Computed values

Formula & Symmetry & Case & Functional & Calculated energy band gap [eV] & lab value \\
\hline
tin niobate & C2/c & -3.6% uniaxial strain parallel to [100] & DD-RSH-CAM & 2.78 & unstrained SnNb2O6 (C2/c): optical gap = 2.33 eV (roughly, with about 2.45 eV in most powders from a flux, at an unstated temperature, by diffuse reflectance) \\
TiNbSi$_2$ & Immm & - & HSE12+SOC & 0.00 & - \\
NaSr2LaTe4 & P2/m & - & hybrid DFT (HSE06) & 1.68 & - \\
Mg$_2$Ga$_2$Se$_3$Te$_2$ & P$\bar{3}$m1 & - & B1WC & 1.86 & - \\